According to rVV10, C6H8Cl6Cu2N4 in P-1 (remark: not the ground state) has a largest local spin magnetic moment μ_spin of 0.517 Bohr magnetons. At the PBEsol+SOC level, NiLaO6Br in P312 (up-up-down spin configuration) shows a largest local spin magnetic moment μ_spin of 1.536 Bohr magnetons, a magnitude of the largest atomic orbital magnetic moment of 0.100 Bohr magnetons and an energy relative to the FM-initialized state of -25.38 meV per Ni atom. At the GGA-PBEsol level, Cu3SrGe4O12 in Im-3 (fixed SrCu3Sn4O12 cell) shows a largest local spin magnetic moment μ_spin of 0.567 Bohr magnetons. According to TASK, W2NiLa2Sr2O12 in R-3m (pressurized to 20 GPa) has a largest local spin magnetic moment μ_spin of 1.632 Bohr magnetons. In experiments on W2NiLa2Sr2O12 (R-3) at ambient pressure, the ordered moment is 1.84 μB (for Ni, 1.7 K, neutron powder diffraction). According to TASK, Ho2CN2O2 in P-3m1 has a largest local spin magnetic moment μ_spin of 3.874 Bohr magnetons. According to HSE, Cr2OTeCl2 in Pmmn (at 1 GPa) has a largest local spin magnetic moment μ_spin of 3.241 Bohr magnetons. According to optB88-vdW, BiFeO3 in P4mm (-1.5% uniaxial strain along [100]) has a largest local spin magnetic moment μ_spin of 3.673 Bohr magnetons. Experiment gives unstrained BiFeO3 (perovskite, R3c) an ordered moment of 3.7 μB (for Fe, neutron diffraction). According to HSE, FeAs3O7 in C2221 (remark: not the ground state) has a largest local spin magnetic moment μ_spin of 1.157 Bohr magnetons. According to GGA-PBEsol, TiTa4Fe5 in P4/mmm (+1.2% biaxial strain in the (001) plane) has a largest local spin magnetic moment μ_spin of 1.140 Bohr magnetons and a mean in-plane stress σ∥ (positive = tensile) of 3.900 GPa. According to HSE12s, Pt2VS6 in P-3m1 (pressurized to 2 GPa) has a largest local spin magnetic moment μ_spin of 1.314 Bohr magnetons. At the rVV10 level, Fe4PbAs10O22 in P-1 (biaxial ε∥ = +1%, (001) plane) (remark: not the ground state) shows a largest local spin magnetic moment μ_spin of 3.922 Bohr magnetons, a strain energy of 0.523 meV per atom and a mean in-plane stress σ∥ (positive = tensile) of 0.539 GPa. At the HSE level, LaFeAl2O6 in P4/mmm (remark: not the ground state) shows a largest local spin magnetic moment μ_spin of 4.104 Bohr magnetons. According to r²SCAN, Fe2RuOsP4 in Pm has a largest local spin magnetic moment μ_spin of 0.476 Bohr magnetons. According to SCAN, CoCa3O6 in Fm-3m has a largest local spin magnetic moment μ_spin of 1.372 Bohr magnetons. At the PBEsol+SOC level, Ti2MnPd2CoAl2 in P-4m2 (remark: doubtful) shows a largest local spin magnetic moment μ_spin of 0.172 Bohr magnetons. At the LDA level, MnNa2F6 in P-31m (alternating spin-up and spin-down (0001) planes) shows a largest local spin magnetic moment μ_spin of 2.816 Bohr magnetons. According to mTASK, RbCeS2 in R-3m (+2.25% shear strain between [11-20] and [0001]) has a largest local spin magnetic moment μ_spin of 0.992 Bohr magnetons. At the HSE level, ReSnF6 in R-3 (fixed PbReF6 cell) shows a largest local spin magnetic moment μ_spin of 2.700 Bohr magnetons. According to LAK, MnK2S2 in Ibam ([100] axis strained uniaxially by -1.5%) has a largest local spin magnetic moment μ_spin of 4.365 Bohr magnetons. Measurements on unstrained MnK2S2 (orthorhombic MnK2S2 type, Ibam) find an ordered moment of 2.279 μB (single crystal, for Mn, 4 K, single-crystal neutron diffraction). At the LDA level, RuIr2Co2 in P-3m1 (spins 120° spiral) shows a largest local spin magnetic moment μ_spin of 1.012 Bohr magnetons and a relative energy vs. the run started with all spins parallel of 191.8 meV per Co atom. According to mBJ, CrNa3H6 in C2/m (biaxial ε∥ = -1.5%, (001) plane) has a largest local spin magnetic moment μ_spin of 2.847 Bohr magnetons and a median of the optical transition energies of 8.471 eV. At the HSE06+D3(BJ) level, Sn2VHfS8 in P3m1 (alternating spin-up and spin-down (0001) planes) shows a largest local spin magnetic moment μ_spin of 1.145 Bohr magnetons and an energy relative to the ferromagnetically initialized configuration of -0.01 meV per V atom. According to r2SCAN0, Mn2P2O7 in P21/c has a largest local spin magnetic moment μ_spin of 4.646 Bohr magnetons. At the SOGGA level, C10H22MnN4O16P4 in P-1 shows a largest local spin magnetic moment μ_spin of 4.516 Bohr magnetons.